Computed values

| Formula | Symmetry | Case | experiment | Theory | Computed electronic band gap [eV] |
|---|---|---|---|---|---|
| Sn2TeSe6 | P-31m | - | - | evGW0@r2SCAN | 0.8 |
| trigonal strontium metaniobate | P-31m, No. 162 | -0.8% biaxial strain in the (0001) plane | unstrained SrNb2O6 (P21/c): band gap 4.18 eV (powder, UV-vis diffuse reflectance absorption edge) | vdW-DF2 | 3.8 |
| tetragonal LiNa2AsSe4 | I-4, No. 82 | - | - | DD-r2SCANH | 2.4 |
| LaTaN2O | P3221 | - | LaTaN2O (perovskite): optical gap 2.0 eV (powder, from absorption onset wavelength, diffuse reflectance) | mBJ | 2.1 |
| Hf3Ir | Pm-3n | - | - | LAK | 0.0 |
| MnRuGe | P63/mmc | - | - | DFT-HSE06 | 0.0 |
| Sc3AlSe3S3 | R3 | - | - | DFT-PBEsol | 1.1 |
| triclinic C8H26Al2N4 | P-1, No. 2 | at 3 GPa | - | DSH | 7.0 |